Calculated properties

Within the study of doping limits (r2SCAN+rVV10, against HSE06's band edges), CaLa2Se4 (space group I-42d) is found to have an n-type doping limit below the conduction band minimum of -0.07 eV and a p-type pinning level E_pin − E_VBM of 1.29 eV. Within r2SCAN0, monoclinic Li2ZrO3 (space group C2/c) is found to have a computed energy band gap of 6.74 eV. Experimentally, it has a smallest direct gap of 5.5 eV (powder, UV-vis diffuse reflectance). Within r2SCAN+U+rVV10, Fe2WO6 (space group P4_2/mnm) is found to have a cell volume per atom of 10.7 Å³/atom. As measured, Fe2WO6 (Pbcn) has a volume of 10.59 Å³/atom (diffraction). Within DFT-r2SCAN, CaZnOS (space group P63mc) is found to have a ΔEf of -2.10 eV per atom. The (31-1) surface of Mn3Ga2Al2 (space group C2/m) was studied in DFT-r2SCAN, where its vacuum work function equals 4.44 eV. The (0001) surface of Ge3Te4 (space group R-3m) was studied in DFT-r2SCAN, where its vacuum work function equals 4.91 eV. The (010) facet of BiInO4 (space group Cmmm) was studied in r2SCAN+rVV10, where its surface energy per unit area equals 0.82 J m⁻². Within DFT-r2SCAN, antiperovskite Ni3ZnN is found to have a magnetic moment per atom of 0.00 Bohr magnetons per atom. The (101) surface of ScRhGe (space group Pnma) was studied in RPBE, where its DFT-RPBE CO adsorption energy equals -1.766 eV. Interstitial Cl (Cl_i) in MgSnAsP (space group I2_12_12_1) was studied in the study of a defect (r2SCAN+rVV10, against HSE06's band edges), where its E_form (mid-gap Fermi level, growth conditions favoring the defect) equals 3.07 eV and its formation energy of the interstitial with the Fermi level at midgap, referenced to the pure element equals 0.34 eV. Within BEEF-vdW, on RPBE's structures, the (110) facet of ScRh2Cd (space group Fm-3m) is found to have a ΔE_ads of O* (DFT, BEEF-vdW) of -0.54 eV. BaSr2Au8Sn3 (space group C2/m) was studied in DFT-r2SCAN, where its G-modulus equals 19 GPa and its Young's modulus equals 51 GPa. Within DFT-PBEsol, the (10-12) surface of Hf3C2N (space group P-3m1) is found to have a vacuum work function of 3.20 eV. The (10-1) facet of Sr2GeO4 (space group P2_1/c) was studied in DFT-r2SCAN (remark: with the H2O split), where its Ead of H2O on a metal(loid) cation equals -1.34 eV and its cation-site adsorption energy of CO relative to that of H2O equals 1.07 eV. Fe31Ge (space group Fm-3m) was studied in DFT-r2SCAN, where its ΔEf equals -0.02 eV per atom. Within r2SCAN+U, La8Cu7VO24 (space group Pm-3m) is found to have a cell volume per atom of 11.5 Å³/atom. Within DFT-r2SCAN, the (131) facet of CoPt5 (space group Cmmm) (slab: large) is found to have a meta-GGA (r2SCAN) adsorption energy for *H of -0.57 eV, an energy of adsorption of CO (r²SCAN meta-GGA) of -1.868 eV and a r²SCAN adsorption energy difference ΔE_H − ΔE_CO of 1.30 eV. Within DFT-r2SCAN, Ca6Pd5 (space group Immm) is found to have a density of 4.95 g/cm^3, a decomposition energy ΔEd (compound minus competing phases) of 28 meV per atom, an E_coh of 3.62 eV per atom and a D(EF) of 0.36 per eV per atom. Within r2SCAN+rVV10, MoSi2-type Ti2Zn is found to have a computed energy band gap of 0.00 eV. The (011) facet of Ho3TaO7 (space group C222_1) was studied in DFT-r2SCAN, where its surface energy per unit area equals 0.97 J m⁻². The (211) facet of Sr2CuN2 (space group I4/mmm) was studied in r2SCAN+rVV10, where its vacuum work function equals 2.40 eV. Cu2Sb-type MnAlGe (space group P4/nmm) (double counting: fixed, kelvin: 600) was studied in r2SCAN+DMFT at 600 K with a fixed double counting, paramagnetic, where its DMFT gap in the paramagnetic phase equals 0.0 eV. In the lab, MnAlGe (P4/nmm) shows a band gap of 0 eV (metallic, no gap). Cu2CdSnTe3S (space group Cm) was studied in DFT-r2SCAN, where its cell volume per atom equals 27.7 Å³/atom. Within DFT-r2SCAN, Sr4ZrO6 (space group R-3c) is found to have a bulk elastic modulus of 95 GPa.